Simulation summary

DFT-r2SCAN gives ScIn3N4 in Pc (remark: doubtful) a hole mass (harmonic mean over directions) of 0.508 m_e. DFT (LDA) predicts that Au8O3S in P-42m (-1.6% biaxial strain in the (001) plane) has a hole mass (harmonic mean over directions) of 0.646 m_e. DFT-PBE predicts that ScLuTa2O8 in P2 (+3% uniaxial strain along [001], other dimensions held) has a hole mass (harmonic mean over directions) of 2.485 m_e, an energy relative to the unstrained cell of 9.013 meV/atom and a uniaxial stress, positive in tension of 8.101 GPa. DFT-PBE gives GaInO3 in Cm (+2% uniaxial strain along [010], other dimensions held) (remark: doubtful) a hole mass (harmonic mean over directions) of 0.731 m_e. DFT-PBEsol gives 2H-ZnSe (-0.75% biaxial strain in the (0001) plane) a hole mass (harmonic mean over directions) of 0.258 m_e, an energy relative to the unstrained cell of 1.193 meV/atom and a mean in-plane stress, positive in tension of -1.024 GPa. Experimentally, unstrained ZnSe (F-43m) has a hole mass of 0.6 m_e (density-of-states). DFT-PBEsol gives Sc4Al3N7 in Immm (-2.4% biaxial strain in the (001) plane) (remark: doubtful: the gap is so narrow that the bands may be inverted) a hole mass (harmonic mean over directions) of 0.417 m_e. DFT-PBE predicts that cubic LaAlO3 in Pm-3m (+0.8% biaxial strain in the (001) plane) (remark: doubtful) has a hole mass (harmonic mean over directions) of 0.919 m_e. rev-vdW-DF2 gives AlY2BN4 in Cm a hole mass (harmonic mean over directions) of 1.888 m_e. optB88-vdW gives GeSi2O6 in C222 (-1% biaxial strain in the (100) plane) (remark: doubtful) a hole mass (harmonic mean over directions) of 2.829 m_e. RPBE gives Al3GaIn2N6 in P31m (-2.4% uniaxial strain along [0001]) a hole mass (harmonic mean over directions) of 0.555 m_e. DFT-PBE gives Bi2Ga2Al2Se9 in Pbam a hole mass (harmonic mean over directions) of 1.636 m_e. PBE+U gives VTaCdO6 in P-1 (P-1 order with 67% unlike pairs) (remark: doubtful) a hole mass (harmonic mean over directions) of 1.438 m_e. revTPSS gives SiGeO4 in I41md a hole mass (harmonic mean over directions) of 1.232 m_e. DFT-PBEsol gives Ta2O5 in Pmm2 (-2.4% uniaxial strain along [010]) a hole mass (harmonic mean over directions) of 1.864 m_e, an energy relative to the unstrained cell of 5.681 meV/atom and a uniaxial stress, positive in tension of -6.331 GPa. AM05 predicts that a two-dimensional crystal of Sn2S3Se has a hole mass (harmonic mean over directions) of 0.450 m_e. DFT-PBE gives ZrPbSc2O6 in Pmn21 (+4.5% uniaxial strain along [100], other dimensions held) a hole mass (harmonic mean over directions) of 2.148 m_e and a uniaxial stress, positive in tension of 7.668 GPa. PW91 predicts that RbCs5Br6 in P2/m (-2.4% uniaxial strain along [100], other dimensions held) (remark: doubtful) has a hole mass (harmonic mean over directions) of 1.311 m_e. DFT (LDA) gives InYSc2O6 in R3 (+0.5% biaxial strain in the (0001) plane) (remark: doubtful) a hole mass (harmonic mean over directions) of 2.529 m_e. DFT (LDA) gives Zn3S2Se in I-4m2 (-1.5% biaxial strain in the (001) plane) a hole mass (harmonic mean over directions) of 0.296 m_e, an energy relative to the unstrained cell of 2.728 meV/atom and a mean in-plane stress, positive in tension of -1.508 GPa. DFT-r2SCAN predicts that BaAl2ZrO6 in R32 has a hole mass (harmonic mean over directions) of 1.045 m_e. DFT-r2SCAN gives orthorhombic PbCsBr3 in Pnma (+2% uniaxial strain along [100]) a hole mass (harmonic mean over directions) of 1.592 m_e, an energy relative to the unstrained cell of 0.493 meV/atom and a uniaxial stress, positive in tension of 0.222 GPa. Experiment gives unstrained PbCsBr3 (Pnma) a hole mass of 0.26 m_e (angle-resolved photoelectron spectroscopy). DFT-PBE predicts that ScRbO2 in P63/mmc (-3% biaxial strain in the (0001) plane) has a hole mass (harmonic mean over directions) of 1.241 m_e, an energy relative to the unstrained cell of 23.61 meV/atom and a mean in-plane stress, positive in tension of -8.603 GPa. PBE+D3(BJ) gives Al2TeSe in R3m a hole mass (harmonic mean over directions) of 0.329 m_e, a shear modulus (Hill average) of 17.05 GPa, a Young's modulus (Hill average) of 42.56 GPa, an elastic constant C11 of 80.82 GPa and an elastic constant C12 of 20.91 GPa. LAK gives HfZr2TiO8 in Amm2 (remark: doubtful) a hole mass (harmonic mean over directions) of 1.730 m_e.